WC-type NV (P-6m2, No. 187), +1% axial strain in the [1-100] direction
functional: SevenNet-l3i5 (machine-learned potential)
lowest zone-centre optic mode frequency (negative when imaginary): 449.9 cm^-1

potassium manganese vanadium oxide (KMnVO4) (Pnma, No. 62)
functional: PBE+U
magnetic moment per atom: 0.00 μB per atom

CuO6Sr2Te (I4/mmm, No. 139), at the lattice parameters of Ba2CuTeO6
functional: PBE
magnetic moment per atom: 0.10 μB per atom

ordered Hf0.5Zr0.5GeO4 (Pmmm, No. 47)
functional: r2SCAN0
calculated bandgap: 3.70 eV

GaP (F-43m), on the lattice of GaAs
functional: RPBE+D3
remark: without LO-TO splitting
highest phonon wavenumber at q = 0 (without LO–TO splitting): 297 cm^-1
measured: unstrained GaP (zinc blende, F-43m): highest zone-centre phonon 367 cm⁻¹ (Raman spectroscopy)

gamma′-Co3Ti
functional: PBEsol
cell volume per atom: 11.1 A^3/atom
measured: volume 11.38 Å³/atom (diffraction)

lanthanum scandium aluminum nitride (LaScAlN3) (P3m1, No. 156)
functional: PET-MAD-S 1.6 (machine-learned potential)
remark: without LO-TO splitting
highest phonon wavenumber at q = 0 (without LO–TO splitting): 636 cm^-1

ordered CdSn0.25Ge0.25Si0.5N2 (P1, No. 1), at the lattice parameters of Zn4SnGeSi2N8
functional: HSE06@PBE
calculated bandgap: 2.99 eV

double perovskite Ba2CoMoO6, -1% (001) biaxial strain
functional: r2SCAN
remark: doubtful: the cells may differ in a second way, such as a distortion that only some of them made, so their differences needn't come from the stated change
cell volume per atom: 13.2 A^3/atom
measured: unstrained Ba2CoMoO6 (Fm-3m): volume 13.22 Å³/atom (diffraction)

CaFNSr (R3m, No. 160), (0001) in-plane biaxial strain of +1%, no out-of-plane cell relaxation
functional: PBEsol
lowest zone-centre optic mode frequency (negative when imaginary): 113.8 cm^-1
average ε∞: 4.614
isotropically averaged refractive index n(λ → ∞): 2.148

HfO6SiSn (P2, No. 3), +3% axial strain in the [010] direction
functional: LDA
remark: doubtful
hole effective mass (harmonic mean over directions): 2.748 m0

Pd-Au compound Pd2Au (Immm, No. 71)
functional: LDA
average DOS within approximately ±0.2 eV of the Fermi level: 1.325 states/eV per atom

ordered Sn0.0625Si0.25Ge0.6875 (Pm, No. 6), -1% (010) biaxial strain
functional: GFN1-xTB (tight binding)
E_strain: 1.900 meV atom⁻¹
⟨σ∥⟩ (tension positive): -1.282 GPa

barium strontium titanium oxide (Ba2SrTi3O9) (Cmmm, No. 65), +1.2% axial strain in the [100] direction
functional: r2SCAN
E_strain: 1.530 meV atom⁻¹
uniaxial stress (+ tensile, − compressive): 3.513 GPa

ordered LaGa0.5In0.5O3 (P4/mmm, No. 123)
functional: MACE-MPA-0 (machine-learned potential)
formation energy per atom: -2.55 eV per atom

SnNF (F-43m)
functional: PBE
remark: doubtful: it includes the strain energy of another functional's geometry
formation energy per atom: -0.66 eV per atom

MgSiAs2 (Pna21)
functional: LDA
calculated minimum direct band gap: 1.699 eV
measured: MgSiAs2 (I-42d): band gap 1.83 eV

gallium aluminum antimonide (GaAl2Sb3) (Imm2, No. 44)
functional: PET-MAD-S 1.6 (machine-learned potential)
remark: without LO-TO splitting
highest phonon wavenumber at q = 0 (without LO–TO splitting): 311 cm^-1

AlBNP (P3m1, No. 156)
functional: r2SCAN+rVV10
remark: doubtful: it includes the strain energy of another functional's geometry
formation energy per atom: -0.40 eV per atom

cesium lanthanum tin sulfide (CsLaSn2S6) (P4/mmm, No. 123)
functional: PBE
average DOS within approximately ±0.2 eV of the Fermi level: 0.167 states/eV per atom

Ge2PbSnTe5 (P3m1, No. 156)
functional: MS2
remark: doubtful
average DOS within approximately ±0.2 eV of the Fermi level: 0.454 states/eV per atom

BN (P-6m2, No. 187), +2% (0001) biaxial strain
functional: r2SCAN+rVV10
remark: doubtful
hole effective mass (harmonic mean over directions): 0.954 m0

scandium copper indium oxide (ScCu2InO4) (P-3m1, No. 164), +1% axial strain in the [1-100] direction
functional: MACE-MPA-0+D3(BJ) (machine-learned potential)
E_strain: 0.614 meV atom⁻¹
uniaxial stress (+ tensile, − compressive): 1.457 GPa

TiNbRu2 (P4/mmm)
functional: AM05
average DOS within approximately ±0.2 eV of the Fermi level: 0.750 states/eV per atom
average band velocity magnitude at EF: 3.555 10⁵ m/s

GeS, sheet, biaxially strained in plane by -1.2%
functional: GLLB-SC
calculated minimum direct band gap: 2.968 eV

MnNPSn (P3m1, No. 156), -0.5% axial strain in the [1-100] direction
functional: PBEsol
strain averaged over the two transverse directions: 0.123 %

manganese sulfide (MnS) (R-3m, No. 166), at the lattice parameters of MnSe
functional: r2SCAN
max. atomic spin moment ms: 4.465 μB
measured: unstrained MnS (Fm-3m): ordered moment 4.54 μB (for Mn, at 4.2 K, by neutron diffraction)

cesium manganese tin telluride (Cs2MnSnTe4) (Fddd, No. 70), +3.6% axial strain in the [010] direction
functional: MACE-MPA-0 (machine-learned potential)
cell volume per atom: 45.2 A^3/atom
measured: unstrained Cs2MnSnTe4 (Fddd): volume 41.67 Å³/atom (diffraction)

BiO2RhS (P4mm, No. 99)
functional: MACE-MPA-0 (machine-learned potential)
compression modulus: 97 GPa

InSbO4 (P-4m2), at 2 GPa
functional: MACE-MPA-0 (machine-learned potential)
cell volume per atom: 11.5 A^3/atom

lithium vanadium fluoride (LiVF3) (R-3, No. 148), -4.5% (0001) biaxial strain
functional: WC
magnetic moment per atom: 0.00 μB per atom

ordered Ta0.5Nb0.5As0.5P0.5 (P3m1, No. 156), +3.6% shear deformation between [11-20] and [0001]
functional: MACE-MPA-0 (machine-learned potential)
E_strain: 9.381 meV atom⁻¹
stress in shear: 5.115 GPa